DFT results

According to PBEsol, tetragonal SrPbTi₂S₆ [P4/mmm] (under an applied pressure of 1 GPa) has a DOS within ~0.2 eV of EF of 0.288 states/eV per atom. According to PBE0@PBE, cubic zirconium(IV) oxide [Fm3̄m] has a calculated smallest direct gap of 6.448 eV. When ZrO2 (monoclinic, P21/c) is measured, the smallest direct gap is 5.3 eV (electron energy loss spectroscopy). According to PBEsol, monoclinic TaNO [C2/m] (uniaxial strain ∥ [001]: +0.8%) has a strain-induced change in total energy of 0.717 meV per atom and an axial stress under uniaxial loading (tensile positive) of 2.265 GPa. According to r2SCAN, Cr4S3Se3 [R3] (-0.8% uniaxial strain along [0001]) (remark: doubtful) has an effective mass of electrons of 0.36 m_e. At the PBEsol0 level, FeSi-type OsSi [P213] shows a calculated smallest direct gap of 1.910 eV. In experiments on it, the band gap is 0.34 eV (cubic FeSi type, 300 K). According to WC, monoclinic ZrW₂TiSi₄ [Pm] (remark: doubtful: it includes the strain energy of another functional's geometry) has a formation energy of -0.42 eV per atom. At the PBE level, ZrAl3-type MnPd₃ shows a net spin moment of 1.17 Bohr magnetons per atom. According to PBEsol, HfTi3O8 [I-42m] (on the lattice of HfZr3O8) has a minimum optical phonon frequency ω_min at the Γ point (imaginary modes negative) of -155.6 cm^-1, an average electronic part of the relative permittivity of 7.401, a static refractive index n(0) averaged over directions of 2.721 and a birefringence Δn (ne − no) of -0.447. At the LDA level, In2GaAs3 [P3m1] shows a cell volume per atom of 25.7 Å3/atom. At the PBE level, tetragonal LaPbAlNbO₆ [P4₂/mmc] shows a formation energy of -2.52 eV per atom. At the PBE level, wurtzite GaSb [P63mc] shows a bulk modulus B0 of 45 GPa. Measurements on GaSb (6-coordinate) find a bulk modulus of 58.8 GPa (high-pressure phase). At the vdW-DF2 level, monoclinic Sn₄S₃Se₂Te₃ [Pm] (uniaxial strain ∥ [010]: -2.4%) (remark: doubtful: it includes the strain energy of another functional's geometry) shows a strain-induced change in total energy of 17.98 meV per atom. At the LDA level, orthorhombic RuNbO₄ [Cmmm] (+3.6% [100] uniaxial strain, lateral dimensions fixed) shows a calculated Eg of 0.00 eV. At the PBE level, B31 nickel monosilicide (uniaxial strain ∥ [001]: +2.4%) shows an a-axis lattice constant of 5.191 angstrom, a b lattice parameter of 3.300 angstrom, a c-axis length of 5.753 angstrom, a mass density of 5.848 g/cm³, a mean nearest-neighbor separation of 2.292 angstrom and a shortest Ni–neighbor distance in the first coordination shell of 2.292 angstrom. Experiment gives NiSi (orthorhombic Pnma) a = 5.178, b = 3.331 Å (Pnma setting, powder XRD, on the paper's own axes). Experiment gives unstrained NiSi (B31 (MnP type), Pnma) a density of 5.86 g/cm³. According to SevenNet-0 (machine-learned potential), MgZnAsF [P3m1] (at 6 GPa) has a cell volume per atom of 18.8 Å3/atom. At the PBEsol level, tetragonal Sr₂ZrNbO₆ [P4/m] shows a DOS within ~0.2 eV of EF of 0.252 states/eV per atom. At the PBE level, tetragonal Co₂NiIn [I4/mmm] shows a cell volume per atom of 13.2 Å3/atom. According to PBE, Fe3AsO7 [R3m] (on the lattice of Fe3PO7) has a DOS within ~0.4 eV of EF of 0.398 states/eV per atom, a DOS spin polarization near EF of -6.07 % and a maximum site-projected spin moment of 3.993 μB. At the PBE level, trigonal TaSi₃C₄ [P3m1] (uniaxial strain ∥ [112̄0]: -3%) shows a cell volume per atom of 11.2 Å3/atom. According to rev-vdW-DF2, MnNiCl2I2 [Cm] (+0.8% uniaxial strain along [001]) has a cell volume per atom of 25.8 Å3/atom. At the PBE level, orthorhombic ZrNbMn [Imma] shows a DOS within ~0.2 eV of EF of 0.879 states/eV per atom, a DOS spin polarization near EF of 11.57 % and a maximum site-projected spin moment of 0.512 μB. According to r2SCAN, tetragonal AlCu [P4/mmm] ((001) biaxial strain, ε = +1.5%) (remark: doubtful) has a strain-induced change in total energy of 3.070 meV per atom. According to PBEsol, rhombohedral Ba₃Ag₂ [R3̄] (uniaxial strain ∥ [112̄0]: -1%) has a calculated Eg of 0.00 eV. At the LDA level, tetragonal ScBiAl₂O₆ [I4̄2m] (under an applied pressure of 5 GPa) shows a relative volume change of -2.155 %. At the PBEsol level, a free-standing 2D crystal of MoSeTe shows an a-axis lattice constant of 3.383 angstrom, a mean nearest-neighbor separation of 2.587 angstrom, a thickness between the outermost atoms of 3.477 angstrom, a shortest Se–neighbor distance in the first coordination shell of 2.529 angstrom and a maximum distance from Se to its first-shell neighbors of 2.529 angstrom. At the PBEsol level, tetragonal HfTiN₂ [P4/mmm] shows a bulk modulus B0 of 290 GPa. According to PBE, hexagonal TaSSe [P6̄m2] (remark: doubtful: it includes the strain energy of another functional's geometry) has a formation energy of -0.91 eV per atom. According to r2SCAN, hexagonal YMn₃Nb₃Ge₆ [P6mm] ((0001) biaxial strain, ε = +0.8%) has a net spin moment of 0.56 Bohr magnetons per atom. At the r2SCAN level, NaCl-type stannous selenide ((001) biaxial strain, ε = +2%) shows a strain-induced change in total energy of 9.080 meV per atom and an average in-plane normal stress (+ tensile, − compressive) of 2.609 GPa. At the PBEsol level, orthorhombic TaNbAs₂ [Imm2] shows a cell volume per atom of 17.1 Å3/atom. According to LDA, tetragonal WTaGe₂Si₂ [P4mm] has a calculated Eg of 0.00 eV. At the PET-OMat-S (machine-learned potential) level, tetragonal Co₃NiSi₈ [I4/mmm] ((001) biaxial strain, ε = -2%) shows a cell volume per atom of 12.7 Å3/atom.